First-principles data

- cubic Hf2MnIr (space group Fm-3m, #225): PBEsol average DOS within approximately ±0.2 eV of the Fermi level 0.277 states/eV per atom, G_VRH 93.19 GPa, E_Hill 243.5 GPa, C11 373.6 GPa, C12 127.6 GPa, C44 77.31 GPa
- monoclinic ordered AlTeBr0.5I0.5 (space group Cm, #8): HSE06+D3 calculated direct band gap 2.708 eV
- tetragonal Fr2AsOCl4F (space group I4mm, #107): r²SCAN+D3(BJ) average electron effective mass 0.88 m_0
- monoclinic Ba4AsSe2I (space group P2/m, #10): HSE06 heat of formation -1.95 eV/atom
- L21 ZrCu2In: RPA@r²SCAN heat of formation -0.30 eV/atom
- tetragonal potassium bismuth double tungstate (space group I-4, #82), constrained to the AgBiW2O8 lattice: PBEsol (remark: without LO-TO splitting) top zone-centre optical mode 916 cm⁻¹
- rhombohedral HgGeF6 (space group R-3, #148): PET-MAD-S 1.6 (machine-learned potential) (remark: without LO-TO splitting) top zone-centre optical mode 624 cm⁻¹
- trigonal BaVZnF6 (space group P312, #149): LDA heat of formation -3.00 eV/atom
- NbRuCu (space group P63/mmc): PBEsol C33 483.7 GPa, C44 47.72 GPa, intraband plasma frequency ω_p (isotropic average) 3.529 eV, ω_p (basal plane) 3.405 eV, c-axis Drude plasma frequency 3.764 eV, direction-averaged ρλ 13.83 10⁻¹⁶ Ω m²
- tetragonal MgTl2SiTe4 (space group I-42m, #121): GLLB-SC average electron effective mass 0.44 m_0
- tetragonal LuNbS4 (space group I4_1/a, #88): r²SCAN+D3(BJ)-ATM (remark: doubtful) ε_∞ (isotropic average) 9.075, orientationally averaged refractive index in the long-wavelength limit 3.013
- monoclinic ordered Ba0.25Sr0.5Ca0.25S (space group P2/m, #10): PBEsol heat of formation -2.16 eV/atom
- cubic TiOsAl2 (space group F-43m, #216): LAK volume 14.6 Å³/atom
- orthorhombic MgLiVO4 (space group Cmcm, #63), P = 2.5 GPa: vdW-DF2 wavenumber of the lowest-lying optical phonon at the Brillouin zone centre (negative if imaginary) 115.8 cm⁻¹
- fluorite-type PtSn2, +2% biaxial (111) strain at constant perpendicular cell length: HSE06 average DOS within approximately ±0.2 eV of the Fermi level 0.288 states/eV per atom, average Fermi velocity 10.52 10⁵ m/s, strain-induced change in total energy 13.04 meV atom⁻¹, average in-plane stress (tensile positive) 4.418 GPa
- CuGa3As2Se2 (space group P-4m2): MS2 (remark: doubtful: it includes the strain energy of another functional's geometry) heat of formation -0.38 eV/atom
- CaClI (space group C2/m), -1.5% uniaxial strain along [001]: LDA (VWN) calculated direct band gap 3.976 eV
- ZrPdSn (space group P63/mmc): PBEsol volume 18.8 Å³/atom [measured: ZrPdSn (F-43m): volume = 21.05 Å³/atom (diffraction)]
- rhombohedral tantalum(IV) sulfide (space group R-3m, #166): rVV10 lattice constant a 3.404 Å, length of lattice vector c 18.25 Å, ρ_calc 6.667 g/cc, average nearest-neighbour interatomic distance 2.498 Å [measured: TaS2 (phase not stated): density = 6.86 g/cm³]
- SrScInSnO6 (space group R3): PBEsol (remark: without LO-TO splitting) top zone-centre optical mode 646 cm⁻¹
- monoclinic Ge2PtSe3S3 (space group Cm, #8): r²SCAN+rVV10 average nearest-neighbor distance around S (CN = 3) 2.408 Å, average nearest-neighbor distance around Se (CN = 3) 2.525 Å
- rhombohedral BaPd2Si (space group R-3m, #166), constrained to the BaPd2Ga lattice: HSEsol average DOS within approximately ±0.2 eV of the Fermi level 0.501 states/eV per atom, average Fermi velocity 6.529 10⁵ m/s
- orthorhombic Na2VI3F (space group Immm, #71): PBEsol bulk modulus B_0 29 GPa
- cubic MnGa (space group P2_13, #198): r2SCAN (remark: without LO-TO splitting) top zone-centre optical mode 249 cm⁻¹